Simulation summary

SevenNet-l3i5 (machine-learned potential) gives La4Ni3PtO10 (P-1) (-3% biaxial strain in the (001) plane) a volume of 13.1 Å³ per atom.

LDA gives AuIn$_{2}$AsS$_{2}$ (I$\bar{4}$m2) a volume of 24.4 Å³ per atom.

r2SCAN+rVV10 predicts that C$_{12}$H$_{4}$I$_{4}$O$_{2}$S$_{4}$ (P$\bar{1}$) (+1% biaxial strain in the (100) plane) has a volume of 16.8 Å³ per atom. Experiment gives unstrained C12H4I4O2S4 (P-1) a volume of 17.76 Å³/atom (300 K, diffraction).

MACE-MPA-0 (machine-learned potential) predicts that ordered Si$_{0.5}$Sn$_{0.5}$ (P3m1) has a volume of 27.5 Å³ per atom.

PBEsol predicts that In$_{7}$AsSb$_{6}$ (I$\bar{4}$m2) has a volume of 33.7 Å³ per atom.

PBEsol predicts that Co$_{7}$Ni$_{2}$Cu (P3m1) (at 8 GPa) has a volume of 10.1 Å³ per atom.

PBEsol gives Ta8AlP3 (P422) a volume of 15.6 Å³ per atom.

r²SCAN gives CuRuSi$_{2}$ (P4/mmm) a volume of 12.7 Å³ per atom.

r²SCAN predicts that V$_{2}$PdSi$_{2}$ (P4/mbm) (-1.5% biaxial strain in the (001) plane) has a volume of 13.2 Å³ per atom.

GFN1-xTB (tight binding) gives WMo$_{3}$S$_{6}$Se$_{2}$ (Imm2) (at 2 GPa) (remark: doubtful: it relaxed to a cell whose proportions differ from the given one's by over 8%) a volume of 17.4 Å³ per atom.

PBEsol gives MgZn$_{2}$Te$_{3}$ (Cc) a volume of 29.7 Å³ per atom.

MACE-MPA-0 (machine-learned potential) predicts that Y$_{3}$Co$_{3}$Ge (Cmcm) has a volume of 18.8 Å³ per atom.

PET-OMAD-S (machine-learned potential) predicts that ordered Ga$_{0.5}$Al$_{0.5}$N (P3m1) (P3m1 order with 12% unlike pairs) has a volume of 10.9 Å³ per atom.

MACE-MPA-0+D3(BJ) (machine-learned potential) predicts that C$_{3}$H$_{5}$AuClN (P2$_{1}$/m) (at 4 GPa) has a volume of 10.7 Å³ per atom.

r²SCAN gives Na2SO3 (P21/c) a volume of 12.8 Å³ per atom. In experiments on Na2SO3 (P-3), the volume is 13.10 Å³/atom (diffraction).

rVV10 gives C$_{10}$H$_{6}$Cl$_{2}$AuI$_{4}$N$_{2}$ (P$\bar{1}$) (-3% biaxial strain in the (001) plane) a volume of 17.3 Å³ per atom.